| Crystal | Space group | System | experimental value | Theory | Remark | Result |
|---|---|---|---|---|---|---|
| monoclinic Mg1 O4 Zn3 | Cm | P = 5 GPa | Mg0.25Zn0.75O (alloy, wurtzite, P63mc): band gap 3.8 eV (film, 300 K, optical absorption) | LDA | - | computed E_gap 1.63 eV |
| Mo4S2Se3Te3 | P3m1 | - | - | rVV10 | - | lowest zone-center optical phonon frequency (negative if imaginary) 15.67 1/cm |
| hcp Ru | P63/mmc | -2.4% biaxial strain in the (11-20) plane | unstrained Ru (P63/mmc): volume 13.55 Å³/atom (diffraction) | PBEsol | - | cell volume per atom 12.9 Å3/atom |
| SnSe | F-43m | - | - | RPBE | doubtful: it includes the strain energy of another functional's geometry | energy relative to the Pnma phase 162.4 meV per atom |
| CsCl-type NbRu | - | - | - | optB86b-vdW | - | DOS near E_F (about ±0.2 eV) 1.612 states/eV per atom; Fermi velocity averaged over the Fermi surface 3.287 10⁵ m/s |
| IrPtGe2 | Pmn21 | at 9 GPa | - | LDA | - | DOS near E_F (about ±0.2 eV) 0.147 states/eV per atom |
| V4AlC3 MAX phase | P63/mmc | - | - | TPSS | - | computed E_gap 0.00 eV |
| trigonal Mo1 Te4 W1 | P-3m1 | biaxial ε_∥ = +0.8%, (0001) plane | - | GLLB-SC | doubtful | m_e* 0.53 m₀ |
| B1 CeTe | - | - | ordered moment 0.3 μB (for Ce) | r²SCAN | - | DOS near E_F (about ±0.2 eV) 3.775 states/eV per atom; Fermi velocity averaged over the Fermi surface 0.969 10⁵ m/s; spin polarisation of the electronic states near the Fermi level 82.40 %; largest local magnetic moment (spin contribution) 0.942 Bohr magnetons |
| monoclinic La1 O3 Sc1 | C2/m | P = 9 GPa | - | PBE | - | longest O–neighbour distance in the first coordination sphere 2.566 Å; volume change -6.785 % |
| 2H-SiC | - | - | - | PBE | - | energy relative to the R3m phase 3.40 meV per atom |
| monoclinic Al3 Ga1 In2 N6 | Cm | uniaxial strain ∥ [010]: -1.6% | - | PBE0@PBE | - | computed E_g (direct) 3.274 eV |
| InGa2Al2P5 | R3m | - | - | r²SCAN | - | E_form -0.56 eV atom⁻¹ |
| Pb3S2Se | P-3m1 | - | - | AM05 | doubtful | direction-averaged hole mass m_h (harmonic mean) 0.123 m₀ |
| trigonal Al1 Au2 Ga1 O4 | P-3m1 | - | - | SevenNet-l3i5 (machine-learned potential) | without LO-TO splitting | ω_max(Γ) 654 1/cm |
| rocksalt SnSb | Fm-3m | uniaxial strain ∥ [111]: +2% | - | r²SCAN | doubtful: the k-mesh, or the interpolation on it, may be too coarse | DOS near E_F (about ±0.2 eV) 0.404 states/eV per atom; Fermi velocity averaged over the Fermi surface 14.18 10⁵ m/s |
| ThCr2Si2-type KNi2Se2 | - | P = 4.5 GPa | KNi2Se2 (tetragonal ThCr2Si2-type, I4/mmm) at ambient pressure: a = 3.91, c = 13.414 Å (powder, diffraction) | PBE | - | a-axis lattice constant 3.888 Å; lattice constant c 12.40 Å; density 5.572 g/cm³; avg. NN distance r_NN 2.539 Å; d_min(Ni–first shell) 2.357 Å; longest Ni–neighbour distance in the first coordination sphere 2.357 Å |
| monoclinic Ti1 W1 | P21/m | (001) in-plane biaxial strain of +1.5%, no out-of-plane cell relaxation | - | LDA | - | DOS near E_F (about ±0.2 eV) 1.190 states/eV per atom; Fermi velocity averaged over the Fermi surface 3.332 10⁵ m/s; energy difference ΔE with respect to the unstrained lattice 9.373 meV per atom; mean in-plane stress σ_∥ (positive = tensile) 6.738 GPa |
| orthorhombic Cd1 Nb2 Ni2 O9 | Cmc21 | - | - | r²SCAN | - | largest local magnetic moment (spin contribution) 1.220 Bohr magnetons |
| tetragonal Al3 Co1 Cu1 | I4mm | - | - | revPBE | - | computed E_gap 0.00 eV |
| tetragonal Cu1 O4 Sn3 | P4mm | - | - | vdW-DF-cx | - | E_form -1.22 eV atom⁻¹ |
| 2H-AlP | - | biaxial ε_∥ = +1%, (0001) plane | - | GFN1-xTB (tight binding) | - | energy difference ΔE with respect to the unstrained lattice 2.032 meV per atom; mean in-plane stress σ_∥ (positive = tensile) 1.448 GPa |
| rhombohedral Al1 O6 Sc3 | R3 | uniaxial strain ∥ [0001]: +1.5% | - | rigid-ion Morse (force field) | - | cell volume per atom 11.0 Å3/atom |
| Cs1 F1 | - | 2D sheet, same cell size and shape as TlF | - | vdW-DF-cx | - | ionization potential (IP) 4.07 eV |
| TiVSnS6 | - | sheet | - | PBEsol | - | vacuum work function 5.87 eV |
| rhombohedral Al1 As1 Cl1 Cu1 | R3m | biaxial ε_∥ = -2.4%, (0001) plane | - | PBEsol | - | cell volume per atom 20.6 Å3/atom |
| monoclinic Nb1 O5 Ta1 | P21/m | uniaxial strain ∥ [010]: -1.2% | - | PBEsol | - | cell volume per atom 13.8 Å3/atom |
| tetragonal Nb1 Ta1 W2 | P4/mmm | - | - | PBEsol | - | elastic stiffness coefficient c13 188.8 GPa; elastic stiffness coefficient c33 402.9 GPa; elastic stiffness coefficient c44 73.06 GPa; free-carrier plasma energy averaged over all directions 8.188 eV; intraband plasma frequency ω_p (E ∥ ab) 8.158 eV; c-axis Drude plasma frequency 8.249 eV |
| TlBiS2 | P-6m2 | - | TlBiS2 (R-3m): volume 26.59 Å³/atom (295 K, diffraction) | PET-OMAD-S (machine-learned potential) | - | cell volume per atom 29.5 Å3/atom |
| rhombohedral I1 K4 P1 | R-3m | - | - | HSE06 | - | computed E_gap 0.53 eV |
| rhombohedral Nb4 P5 Ta1 | R-3m | P = 12 GPa | - | PBE | - | a-axis lattice constant 3.500 Å; lattice constant c 43.30 Å; density 7.670 g/cm³; avg. NN distance r_NN 2.479 Å; P-site bond length averaged over the 6 nearest neighbours 2.483 Å |
| Li2FeTe2 | P-4m2 | spins alternating (100) planes | - | r²SCAN | - | net magnetization 0.00 μB/atom |